Simulation summary

With PET-OMat-S (machine-learned potential), we obtain for PdCo3 (P-6m2) a G_Hill of 81.92 GPa, a Hill-averaged Young's modulus of 213.2 GPa, a C11 of 302.5 GPa, a C12 of 135.8 GPa, a C13 of 103.7 GPa and a C33 of 318.7 GPa. Calculations on ScInN2 (Imma) with PBEsol yield a G_Hill of 115.6 GPa, a Hill-averaged Young's modulus of 289.6 GPa, a highest zone-center phonon frequency of the computed cell of 586.6 cm-1, an energy per atom referenced to the R-3m atomic arrangement of 17.57 meV/atom, a Poisson's ratio (Voigt–Reuss–Hill average) of 0.253 and a polycrystalline P-wave velocity of 7.294 km/s. Calculations on ZnHgSeTe (P3m1) with PBE (remark: doubtful) yield a G_Hill of 14.46 GPa, a Hill-averaged Young's modulus of 38.78 GPa, a C11 of 56.15 GPa, a C12 of 33.76 GPa, a C13 of 26.96 GPa and a C33 of 81.91 GPa. Calculations on Sc3AlO6 (Cm) with MACE-MPA-0+D3(BJ) (machine-learned potential) yield a G_Hill of 53.49 GPa, a Hill-averaged Young's modulus of 142.6 GPa, a Poisson's ratio (Voigt–Reuss–Hill average) of 0.333, a polycrystalline P-wave velocity of 7.769 km/s, a transverse sound velocity vt of the polycrystalline aggregate of 3.892 km/s and a θD from elastic constants of 565.7 K. With MACE-MPA-0 (machine-learned potential), we obtain for cubic SrTiO3 (Pm-3m) a G_Hill of 108.3 GPa, a Hill-averaged Young's modulus of 269.0 GPa, a C11 of 313.9 GPa, a C12 of 103.9 GPa and a C44 of 110.5 GPa. In experiments on it, the shear modulus is 115 GPa, the Young's modulus is 267 GPa, the C11 is 315.6 GPa (cubic, single crystal, 298 K), the C12 is 100.64 GPa (cubic, single crystal, 298 K) and the C44 is 125 GPa (cubic perovskite, resonant ultrasound spectroscopy). Calculations on SnGeS3Se (Ima2) with SevenNet-0 (machine-learned potential) yield a G_Hill of 17.94 GPa, a Hill-averaged Young's modulus of 45.82 GPa, a Poisson's ratio (Voigt–Reuss–Hill average) of 0.277, a polycrystalline P-wave velocity of 3.667 km/s, a transverse sound velocity vt of the polycrystalline aggregate of 2.037 km/s and a θD from elastic constants of 235.9 K. With PET-OMat-S (machine-learned potential), we obtain for Hf3Mo2Ga3 (P6_3/mcm) a G_Hill of 70.42 GPa, a Hill-averaged Young's modulus of 181.3 GPa, a C11 of 243.8 GPa, a C12 of 134.2 GPa, a C13 of 61.72 GPa and a C33 of 279.4 GPa. With SevenNet-0 (machine-learned potential), we obtain for SnPb2SeTe2 (Imm2) a G_Hill of 17.07 GPa, a Hill-averaged Young's modulus of 43.87 GPa, a Poisson's ratio (Voigt–Reuss–Hill average) of 0.285, a polycrystalline P-wave velocity of 2.807 km/s, a transverse sound velocity vt of the polycrystalline aggregate of 1.539 km/s and a θD from elastic constants of 158.8 K. Calculations on Li3VTe3S (R3m) with SevenNet-l3i5 (machine-learned potential) yield a G_Hill of 2.76 GPa, a Hill-averaged Young's modulus of 7.68 GPa, a C11 of 13.40 GPa, a C12 of 10.27 GPa, a C13 of 9.27 GPa and a C33 of 22.45 GPa. With GFN1-xTB (tight binding), we obtain for rock-salt AlAs a G_Hill of 34.93 GPa, a Hill-averaged Young's modulus of 92.84 GPa, an energy difference ΔE with respect to the wurtzite phase of -87.84 meV/atom, a Poisson's ratio (Voigt–Reuss–Hill average) of 0.329, a polycrystalline P-wave velocity of 5.179 km/s and a transverse sound velocity vt of the polycrystalline aggregate of 2.615 km/s. When AlAs (F-43m) is measured, the shear modulus is 44 GPa, the Young's modulus is 116 GPa, the Poisson's ratio is 0.27 and the longitudinal speed of sound is 5.7 km/s (approximate, derived from GaAs/AlAs superlattice line frequencies with elastic model, along growth axis, Raman folded acoustic phonons). Calculations on Pb2SSe (C2/c) with PET-OMat-S (machine-learned potential) yield a G_Hill of 24.46 GPa, a Hill-averaged Young's modulus of 62.85 GPa, a highest zone-center phonon frequency of the computed cell of 191.5 cm-1 and an energy per atom referenced to the C2/m atomic arrangement of 0.022 meV/atom. Calculations on YSc2In2N5 (R-3m) with MACE-MPA-0 (machine-learned potential) yield a G_Hill of 93.79 GPa, a Hill-averaged Young's modulus of 235.0 GPa, a C11 of 335.6 GPa, a C12 of 107.9 GPa, a C13 of 81.28 GPa and a C33 of 239.5 GPa.